{"compound": "alpha-Ga4GeO8", "space_group": "C2/m", "method": "DFT-LDA", "volume [Å³ per atom]": 11, "measured": "volume = 10.84 Å³/atom (diffraction)"}
{"compound": "In₂Ga₂SeTe₃", "space_group": "Fmm2", "system": "(100) biaxial strain, ε = -1.5%", "method": "r2SCAN+rVV10", "remark": "doubtful: the gap is so narrow that the bands may be inverted", "m_e* [m_e]": 0.19}
{"compound": "MnCo4Ni3", "space_group": "P-4m2", "system": "-1% uniaxial strain along [001]", "method": "GGA-PBE", "theoretical E_g [eV]": 0.0}
{"compound": "Zn₂SnSiO₆", "space_group": "R3", "system": "+3.38% shear, axes [0001] and [11̄00]", "method": "optB88-vdW", "strain energy [meV per atom]": 2.359, "shear stress [GPa]": 2.911}
{"compound": "GaAl₂N₃", "space_group": "Cm", "system": "Cm atomic arrangement with 44% mixed pairs", "method": "PBE+D3", "remark": "doubtful: it includes the strain energy of another functional's geometry", "formation energy per atom [eV per atom]": -1.1}
{"compound": "In2GaP3", "space_group": "Imm2", "system": "on the lattice of In2GaAs3", "method": "GGA-PBEsol", "lowest q = 0 optical phonon frequency ν_opt (minus sign if imaginary) [1/cm]": 70.20}
{"compound": "Mg6GaSb", "space_group": "P-6m2", "system": "on the lattice of In6GaSb", "method": "GGA-PBE", "electronic density of states near the Fermi level (within about 0.2 eV) [states/eV per atom]": 0.458}
{"compound": "Sn₂WSiO₈", "space_group": "R3m", "system": "at 0.5 gigapascals", "method": "r²SCAN", "ΔV/V_0 [%]": -0.725}